Calculated properties

tetragonal Al2GaSbAs2 (space group No. 119) was studied in SevenNet-l3i5 (machine-learned potential), where its Hill shear modulus equals 26.81 GPa, its polycrystalline Young's modulus (Hill) equals 69.85 GPa, its C11 equals 96.53 GPa, its C12 equals 33.35 GPa, its C13 equals 46.22 GPa and its C33 equals 85.91 GPa.

rhombohedral ordered AlP0.5As0.5 (space group No. 160) was studied in PET-OMAD-S (machine-learned potential) (remark: without LO-TO splitting), where its highest-frequency Γ mode without LO–TO splitting equals 412 cm-1.

orthorhombic Ga5N2Sb3 (space group No. 44) (at p = 3 GPa) was studied in r2SCAN meta-GGA, where its lattice parameter a equals 3.163 angstrom, its cell parameter along the b axis equals 22.56 angstrom, its c equals 5.116 angstrom, its theoretical density equals 6.751 g/cm3, its mean nearest-neighbour distance equals 2.283 angstrom and its avg. NN distance at the Sb site (4 neighbors) equals 2.825 angstrom.

Within DFT (PBEsol), AgNiCu2Al4 (space group Pmmm) (+4.5% biaxial strain in the (001) plane) is found to have an electronic DOS in a window of about ±0.2 eV centered on the Fermi energy of 0.254 states/eV per atom.

A sheet of PbPSe3 (keeping the PbPTe3 lattice) was studied in DFT-LDA, where its electron affinity equals 5.01 eV.

orthorhombic Mo3NbSe8 (space group No. 25) (-3% uniaxial strain parallel to [001]) was studied in PBE+D3(BJ), where its volume per atom equals 19.6 Å³ per atom.

rhombohedral TaLi2PO6 (space group No. 146) was studied in DFT (PBEsol), where its C13 equals 130.5 GPa, its C33 equals 354.8 GPa, its C44 equals 158.9 GPa, its Poisson's ratio (Voigt–Reuss–Hill average) equals 0.206, its longitudinal wave velocity of the polycrystalline aggregate equals 7.809 km s⁻¹ and its aggregate shear-wave velocity V_S equals 4.754 km s⁻¹.

trigonal Cd6SSe2Te3 (space group No. 156) was studied in rev-vdW-DF2, where its volume per atom equals 32.2 Å³ per atom.

tetragonal ZrSi5N8 (space group No. 82) was studied in GLLB-SC, where its hole effective mass (harmonic mean over directions) equals 2.407 m0.

cubic perovskite YAlO3 (space group Pm-3m) was studied in PW91, where its effective mass of electrons equals 0.47 m0.

tetragonal Ni12FeMn3 (space group No. 123) ((001) in-plane biaxial strain of +4.5%) was studied in DFT (PBEsol), where its electronic DOS in a window of about ±0.4 eV centered on the Fermi energy equals 0.974 states/eV per atom, its spin polarization near E_F equals -0.89 % and its maximum site-projected spin moment equals 3.038 μ_B.

Within DFT (PBE), orthorhombic FeGe2 (space group No. 69) ((110) in-plane biaxial strain of +1%) is found to have a magnetic moment per atom of 0.00 Bohr magnetons per atom.

monoclinic TaScCl8 (space group No. 3) was studied in HSE03, where its calculated energy gap equals 2.87 eV.

cubic BaSeO4 (space group No. 216) was studied in r2SCAN meta-GGA, where its calculated energy gap equals 3.99 eV.

Within r2SCAN meta-GGA, monoclinic NaHSeO4 (space group No. 14) (+2.4% uniaxial strain parallel to [001]) is found to have a strain energy per atom of 0.567 meV/atom and a stress along the uniaxial loading direction (positive for tension) of 0.775 GPa.

orthorhombic ZrAlScO5 (space group No. 38) (at p = 6 GPa) was studied in WC, where its hole effective mass (harmonic mean over directions) equals 1.557 m0.

In experiments on unstrained Si3N4 (P63/m), the volume is 10.40 Å³/atom (295 K, diffraction). Within DFT (PBEsol), willemite-II Si3N4 (-2% uniaxial strain parallel to [111]) is found to have a volume per atom of 9.5 Å³ per atom.

Within DFT (PBE), monoclinic GeCSe4 (space group No. 9) is found to have a calculated energy gap of 1.20 eV.

Within PET-OMat-S (machine-learned potential), Ti3MoSi4 (space group Pmmm) (-1.5% biaxial strain in the (010) plane) is found to have a volume per atom of 14.4 Å³ per atom.

Within revPBE, tetragonal SnPbSr2O6 (space group No. 123) (remark: doubtful: it includes the strain energy of another functional's geometry) is found to have a heat of formation of -1.66 eV per atom.

trigonal HfSi3C2Ge2 (space group No. 156) was studied in DFT (PBEsol), where its volume per atom equals 14.7 Å³ per atom.

Within DFT (PBE), orthorhombic Zr2YNaO6 (space group No. 38) (at p = 1.5 GPa) is found to have a maximum first-shell Na–neighbour separation r_max of 2.412 angstrom and a volumetric strain of -1.211 %.

Within GFN1-xTB (tight binding), SnGe2 (space group P-6m2) (+1% biaxial strain in the (0001) plane) is found to have a strain energy per atom of 1.775 meV/atom and an average in-plane stress (tensile positive) of 1.143 GPa.

Within r2SCAN meta-GGA, trigonal AlLuP2 (space group No. 156) (keeping the ScAlP2 lattice) is found to have a calculated energy gap of 1.82 eV.